Q: What does DFT (LDA) give for sodium magnesium fluoride (NaMgF3) in Pnma?
A: The ΔHf is -3.5 eV atom⁻¹.
In experiments on it, the formation enthalpy is -1716 kJ/mol, or -3.557 eV/atom (298 K).

Q: What does vdW-DF2 give for CuDyGe in P63mc?
A: The ΔHf is -0.6 eV atom⁻¹.

Task: estimate the PBE+D3 result for H2Mg7O16Si4 in C2.
Answer: ΔHf -2.7 eV atom⁻¹

Task: estimate the r²SCAN+rVV10 result for AsISe in P21/c.
Answer: ΔHf -0.2 eV atom⁻¹

Task: estimate the PBE0 result for CsCuS3Zr in Cmcm.
Answer: ΔHf -1.5 eV atom⁻¹

Q: What does PBE+D3 give for osmium diantimonide (OsSb2) in Pnnm?
A: The ΔHf is 0.0 eV atom⁻¹.
In the lab, it shows a formation enthalpy of -22.2 kJ/mol (powder, high-temperature direct synthesis calorimetry).

Q: What does revPBE give for BiMg2O6V in Pnma?
A: The ΔHf is -2.2 eV atom⁻¹.

Task: estimate the BEEF-vdW result for barium orthotitanate (Ba2TiO4) in P21/c.
Answer: ΔHf -3.1 eV atom⁻¹
As measured, it has a formation enthalpy of -2243 kJ/mol.

Task: estimate the DFT-PBEsol result for cesium arsenide (Cs3As) in P63cm.
Answer: ΔHf -0.3 eV atom⁻¹

Task: estimate the PBE0 result for D019 YAl3 in P63/mmc.
Answer: ΔHf -0.5 eV atom⁻¹
Measurements on it find a formation enthalpy of -186 kJ/mol (give or take 0.019, at 298 K, by high-temperature Calvet calorimetry).

Task: estimate the hybrid DFT (HSE06) result for BaI4O12Pd in P1.
Answer: ΔHf -0.6 eV atom⁻¹

Q: What does LAK give for triniobium octabromide (Nb3Br8) in R-3m?
A: The ΔHf is -1.1 eV atom⁻¹.